formula; space group; case; functional; remark; volume [Å³/atom]; observed
MgMnPt4Au2N2; I4/mmm; -; GGA-PBEsol; not the ground state; 13.8; -
orthorhombic BeZn2S3; Imm2, #44; at 6 GPa; r²SCAN; -; 16.6; -
rhombohedral Pt6SnPb5; R32, #155; -; OFR2; -; 21.6; -
rhombohedral TaNbCo3Cu; R3m, #160; +3% equibiaxial strain in (0001); rev-vdW-DF2; -; 13.2; -
ZnWF6; P312; -; r²SCAN; -; 12.4; -
tetragonal ScHf2Cu3; P4/mmm, #123; -; HISS; -; 17.3; -
monoclinic SbN2S2; C2/m, #12; -; rVV10; -; 23.2; -
monoclinic SnO2; C2/m, #12; -; GGA-PBEsol; -; 14.1; SnO2 (P42/mnm): volume 11.91 Å³/atom (diffraction)
monoclinic Ba2BiSbO6; -; -; GGA-PBEsol; -; 15.5; volume 15.54 Å³/atom (diffraction)
tetragonal Y2HfP3; I4/mmm, #139; -; HISS; -; 20.7; -
tetragonal La2MgZnN; P4/mmm, #123; at 4.5 GPa; HSE; -; 21.4; -
SrMg6Y; P4/mmm; -; SCAN+rVV10; -; 27.2; -
2H-WSe2; P63/mmc; +1% uniaxial strain along [11-20]; GFN1-xTB (tight binding); -; 19.0; unstrained WSe2 (P63/mmc): volume 20.26 Å³/atom (diffraction)
LaAgIn5; P4/mmm; -; PET-OMAD-S (machine-learned potential); -; 24.9; -
monoclinic K4HClBr2; P2/m, #10; +0.75% equibiaxial strain in (001); PET-MAD-S 1.6 (machine-learned potential); -; 32.2; -
monoclinic ordered PbS0.75Se0.25; C2/m, #12; -; GGA-PBEsol; -; 26.4; -
BeO; I4/m; +3% biaxial strain in the (001) plane; GGA-PBEsol; -; 8.4; unstrained BeO (P63mc): volume 6.90 Å³/atom (diffraction)
cubic TiAg3Te4; P-43m, #215; -; GGA-PBEsol; -; 31.0; -
roquesite (CuInS2); -; -; N12-SX; -; 21.3; volume 21.22 Å³/atom (diffraction)
Ti2Sn; I4/mmm; -; PET-OMAD-S (machine-learned potential); -; 17.8; Ti2Sn (P63/mmc): volume 17.81 Å³/atom (diffraction)
tetragonal ScPt2; I4/mmm, #139; -; r²SCAN; -; 16.9; -
orthorhombic MnReAl10; Imm2, #44; -; r2SCAN+rVV10; -; 14.3; -
rhombohedral ordered Al0.5Ga0.5N; R3m, #160; -1.6% equibiaxial strain in (0001); PET-OMAD-S+D3(BJ) (machine-learned potential); -; 10.5; -
hcp In; P63/mmc; -; BEEF-vdW; -; 29.0; In (I4/mmm): volume 26.14 Å³/atom (diffraction)